Calculated properties

Calculations on the LuCuNI(11-20) surface [P3m1] (3.7 Å film) with HSEsol yield a computed band gap of 2.79 eV. Calculations on the GeSiO4(001) surface [P2_1/c] (7.0 Å film) with HSE06@PBE yield a computed band gap of 4.83 eV. Calculations on the Cs2BrI(110) surface [P4/mmm] (15.5 Å film) with r²SCAN+D3(BJ) yield a computed band gap of 4.37 eV. Calculations on the K2NaCl3(11-20) surface [P-3m1] (8.6 Å film) with HSE06@PBE yield a computed band gap of 5.63 eV. With revPBE+D3, we obtain for K2SeBr3Cl3 [R-3m] a computed band gap of 1.98 eV. Calculations on Ba4Hf2ZrPbO12 [I4/mmm] with HSE03 yield a computed band gap of 3.48 eV. Calculations on In5AlN6 [P31m] with PBEsol+D3(BJ) yield a computed band gap of 0.23 eV. With r2SCAN meta-GGA, we obtain for Si2GeC [Cm] a computed band gap of 0.00 eV. Calculations on ZrSnC2 [P-4m2] with GLLB-SC yield a computed band gap of 1.21 eV. Calculations on a (10-10)-oriented film of BaCl2 (about 14 Å thick) with HSE06@PBE yield a computed band gap of 6.04 eV. With r²SCAN+D3(BJ), we obtain for a sheet of W2Se3Te [C2/m] (1 layer) a computed band gap of 1.55 eV. In experiments on AgGaTe2 (I-42d), the band gap is 1.32 eV (chalcopyrite, 298 K, direct). Calculations on chalcopyrite AgGaTe2 with MS2 yield a computed band gap of 0.41 eV. Calculations on Mg2AsBr [P-6m2] with HSE06@PBE yield a computed band gap of 1.32 eV. Calculations on CoNiGeSi [P2_1/m] with DFT (PBEsol) yield a computed band gap of 0.00 eV. Calculations on a (100)-oriented film of NbAl3 (about 8 Å thick) with DFT-LDA yield a computed band gap of 0.00 eV. With vdW-DF-C09, we obtain for Na2H6SnO6 [R-3] a computed band gap of 3.14 eV. With DFT (PBE), we obtain for the TiSiC2(11-20) surface [P3m1] (8.0 Å film) a computed band gap of 0.78 eV. In the lab, Nb2SC (P63/mmc) shows a band gap of 0 eV (a metal, no gap). Calculations on Nb2SC MAX phase with DFT (PBEsol) yield a computed band gap of 0.00 eV. Calculations on the (100) surface of Ni2InBi [Pmn21] (6.1 Å film) with vdW-DF-cx yield a computed band gap of 0.00 eV. With DFT (PBE), we obtain for Al12Ag3Au [Im-3m] a computed band gap of 0.00 eV. Experiment gives bulk MgGeO3 (Pbca) an optical gap of 5.68 eV (polycrystal, 295 K, diffuse reflectance). Calculations on the (001) surface of perovskite MgGeO3 [Pnma] (9.9 Å film) with LAK yield a computed band gap of 2.70 eV. Calculations on a (100)-oriented film of InGaAs2 (about 12 Å thick ({11-20} on the underlying hexagonal axes), with Sb for the outermost As) with HSE06 hybrid DFT yield a computed band gap of 1.66 eV. Calculations on the LiCd(311) surface [Fd-3m] (7.8 Å film) with SCAN yield a computed band gap of 0.00 eV. With DFT (PBE), we obtain for LiBC5 [Amm2] a computed band gap of 0.00 eV. Calculations on the MgCdZnO3(11-20) surface [P3m1] (4.7 Å film) with DFT-LDA yield a computed band gap of 0.98 eV. Calculations on a sheet of HfPtS2Te2 with HSEsol yield a computed band gap of 0.44 eV. In experiments on LaAlO3 (perovskite, R-3c), the band gap is 5.6 eV. Calculations on LaAlO3 [Imma] with PBE0 yield a computed band gap of 6.00 eV. With DFT (PBEsol), we obtain for the (100) surface of Pb4S2SeTe [C2/m] (14.1 Å film) a computed band gap of 1.09 eV. Calculations on the CuPt-ordered AlGaAs2(11-20) surface [R3m] (10.2 Å film) with HSE06@PBE yield a computed band gap of 1.43 eV. Calculations on the E-phase TiNiSi(100) surface (6.2 Å film) with DFT (PBEsol) yield a computed band gap of 0.00 eV. Measurements on CoCl2 (R-3m) find a band gap of 3.9 eV (film, 1 layer, scanning tunnelling spectroscopy at low temperature). With WC, we obtain for an isolated sheet of CdCl2-type CoCl2 (2 layers) a computed band gap of 0.18 eV. Calculations on the ReFe3(0001) surface [P6_3/mmc] (8.0 Å film) with DFT (PBEsol) (remark: doubtful) yield a computed band gap of 0.00 eV.